| compound | space group | case | experiment | theory | calculated lowest direct bandgap [eV] |
|---|---|---|---|---|---|
| CuGa2PSe2 | I-4m2 | on the lattice of CuIn2PSe2 | - | HISS | 0.968 |
| CaS2C2O6F6 | R-3 | +2.4% biaxial strain in the (0001) plane, other dimensions held | - | rev-vdW-DF2 | 6.487 |
| CdPb2S4Sn | C2/m | - | - | HSE06 | 0.993 |
| BaNiO2 | Cmcm | - | - | r²SCAN50 | 6.737 |
| Sr2CdBi2 | Cmc21 | on the lattice of Sr2MgBi2 | - | B3LYP | 0.821 |
| Li2YScTe4 | P2/m | - | - | LDA | 0.419 |
| Cl4Si | I-43m | external pressure of 1.5 GPa | - | QSGW | 10.37 |
| powellite (CaMoO4) | - | under +4.5% shear between [110] and [001] | unstrained CaMoO4 (I41/a): band gap 3.87 eV (powder, optical band gap) | evGW0@r²SCAN | 6.090 |
| Al4AsPSb2 | Cm | under uniaxial strain of +3% in the [001] direction | - | LDA | 0.885 |
| Br2Cu2I2Zn | P1 | - | - | PBEsol | 1.376 |
| CH3GeNO | Pnma | external pressure of 6 GPa | - | TASK | 6.427 |
| AgAlS2 | P3m1 | - | AgAlS2 (chalcopyrite, I-42d): band gap 3.13 eV | TPSS | 2.059 |